Calculations on AlIn3P2AsSb [Pmm2, #25] with PBEsol yield an E_form of -0.2 eV atom⁻¹.
Calculations on the (001) surface of rock-salt AgCl [Fm-3m] (8.4 Å film) with r²SCAN (remark: doubtful: it includes the strain energy of another functional's geometry) yield a surface energy σ of 0.3 J m⁻².
Calculations on the (010) surface of RhSi (rhodium monosilicide) [P21/c, #14] (6.9 Å thin film) with PBE yield a density of states within about 0.2 eV of the Fermi energy of 0.318 states/eV per atom.
With PBE, we obtain for the (110) surface of stishovite (SiO2) [P42/mnm] (9.0 Å film) a ⟨d_NN⟩ of 1.746 Å, a vertical distance between the film's topmost and bottommost nuclei of 8.315 Å and a minimum atomic pair distance r_min of 1.682 Å.
Calculations on a sheet of Hf3TiSe8 [C2/m] (1 layer) with PBE+D3(BJ) yield a distance between the outermost atomic planes of 3.208 Å and a unit-cell parameter a of 7.384 Å.
Calculations on GaScO3 [R32] with MACE-MPA-0 (machine-learned potential) yield an E_form of -2.8 eV atom⁻¹.
With LDA, we obtain for the (100) surface of orthorhombic ruthenium diboride (7.1 Å thin film) an E_vac − E_F of 5.3 eV.
With GFN1-xTB (tight binding), we obtain for a free-standing 2D crystal of WS2 (tungsten disulphide) a highest zone-center phonon frequency of the computed cell of 450.0 cm-1.
With r²SCAN, we obtain for the (100) surface of In2AlNAs2 [Imm2, #44] (7.7 Å thin film) (remark: doubtful: it includes the strain energy of another functional's geometry) a surface energy σ of 0.4 J m⁻².
Calculations on ScIn2Al3Mg3O12 [Cm, #8] with r²SCAN yield a cell volume per atom of 11 Å^3/atom.
With revPBE, we obtain for InGaSc2O6 [Cm, #8] an E_form of -2.5 eV atom⁻¹.
With PBE, we obtain for the (101) surface of CdIn2Se4 (cadmium indium selenide) [I-42m, #121] (5.3 Å thin film) an ionization energy of 5.8 eV.
With PBEsol, we obtain for a sheet of Pt4S4TeSe3 (remark: doubtful) a CBM depth below vacuum of 5.0 eV.
Calculations on the (11-20) surface of MgZn4S5 [R3m, #160] (7.8 Å thin film) with PBE yield a calculated smallest valence-to-conduction band gap at the same k-point of 2.643 eV.
With PBE, we obtain for GeSiO4 [P-421m, #113] a calculated smallest valence-to-conduction band gap at the same k-point of 2.799 eV.
With PBE, we obtain for Y2CuAu [Fm-3m, #225] a density of states within about 0.4 eV of the Fermi energy of 0.700 states/eV per atom, a free-carrier plasma energy averaged over all directions of 4.244 eV, a directionally averaged resistivity–mean free path product of 15.19 10⁻¹⁶ Ω m² and a mixing energy relative to YCu and YAu in the Pm-3m structure of -0.406 meV atom⁻¹.
Calculations on the (001) surface of Li2Pt3B [P4332, #212] (6.8 Å thin film) with PET-OMAD-S (machine-learned potential) yield a surface energy σ of 1.6 J m⁻².
Calculations on the (110) surface of chalcopyrite zinc tin diphosphide (6.0 Å thin film) with PBEsol yield an ionization energy of 5.2 eV. When ZnSnP2 (I-42d) is measured, the ionisation energy is 5.2 eV.
With PBE, we obtain for a (100) film of Ta3Ga2 (about 10 Å thick) a density of states within about 0.2 eV of the Fermi energy of 0.656 states/eV per atom.
Calculations on a (10-10) film of ZnS (about 10 Å thick) with HSE06 yield a CBM depth below vacuum of 3.1 eV.
Calculations on a free-standing 2D crystal of Hf2ZrSSe5 [Cm, #8] (2L) with rev-vdW-DF2 yield a cleavage energy E_cl of 0.3 J m⁻².
Calculations on ferroelectric lithium metatantalate with r2SCAN+D3(BJ)-ATM yield an E_form of -3.0 eV atom⁻¹. In experiments on it, the formation enthalpy is -1416 kJ/mol (rhombohedral, powder, 298 K, oxide melt solution calorimetry with thermochemical cycle).
With TPSS, we obtain for Nb_{Sn} (site 3 of 4) in Sn2S3Se [P1, #1] (1/8 substitution) (remark: doubtful: the moment doesn't fit the electron count, so bands are partly filled on this k-mesh) a total magnetic moment per cell of 0.556 μB and a highest spin moment of any atom of 0.278 μB.
With PBEsol, we obtain for a thin (110)-oriented layer of InAs (indium(III) arsenide) (slab thickness of about 11 Å) a unit-cell parameter a of 4.298 Å, a b-axis length of 6.078 Å, a ⟨d_NN⟩ of 2.619 Å and a distance between the outermost atomic planes of 9.113 Å.
With r²SCAN, we obtain for PdPtSi2 [Pmn21, #31] (remark: doubtful: it includes the strain energy of another functional's geometry) an E_form of -0.6 eV atom⁻¹.
Calculations on TiSnO4 [P21/c] with PBE (remark: doubtful: it includes the strain energy of another functional's geometry) yield an E_form of -2.1 eV atom⁻¹.
With RPBE, we obtain for a vanadium-on-tantalum substitution in TaCrMoC3 [P3m1, #156] (25% V-doped, under +1% (0001) epitaxial strain) a density of states within about 0.4 eV of the Fermi energy of 0.487 states/eV per atom, a spin polarization around the Fermi energy of 10.11 %, a total magnetic moment per cell of 6.441 μB and a highest spin moment of any atom of 1.859 μB.
With LDA, we obtain for a neutral In vacancy in Ti4InAlC2 [P-6m2] (32-atom cell, from the pure elements) an E_form of 2.5 eV.
With WC, we obtain for the (010) surface of Sb4Se3Te3 [C2/m] (6.2 Å film) (remark: doubtful: the cell's symmetry or starting geometry may have kept it from a lower structure) a CBM depth below vacuum of 4.6 eV.
Calculations on a neutral Se vacancy in 2H-WSe2 [P63/mmc] (24-atom cell) with r2SCAN+rVV10 yield a calculated largest eigenvalue gap in the neighborhood of the Fermi level of 0.645 eV and a calculated highest occupied to lowest unoccupied eigenvalue gap of 0.645 eV. In the lab, undoped WSe2 (layered bulk crystal, P63/mmc) shows a band gap of 1.32 eV (scanning tunnelling spectroscopy).
With PBE, we obtain for the (100) surface of Al2SeS [Pmn21, #31] (9.4 Å thin film) a surface energy σ of 0.6 J m⁻².
With PBEsol, we obtain for Mg2ZnO3 [P-3m1, #164] a cell volume per atom of 9 Å^3/atom.